With r²SCAN+SOC, we obtain for Pt4Ge4TeS3 in R3 a ΔHf of -0.56 eV atom⁻¹.
Calculations on RhAl in P4/mmm with PBEsol yield a ΔHf of -1.09 eV atom⁻¹. In the lab, RhAl (Pm-3m) shows a formation enthalpy of -212.7 kJ/mol (powder, direct synthesis calorimetry).
Calculations on ScWV4 in F-43m with PET-OMAD-S (machine-learned potential) yield a ΔHf of 0.09 eV atom⁻¹.
With HSE06, we obtain for In3Al2P2Sb3 in R3m a ΔHf of -0.24 eV atom⁻¹.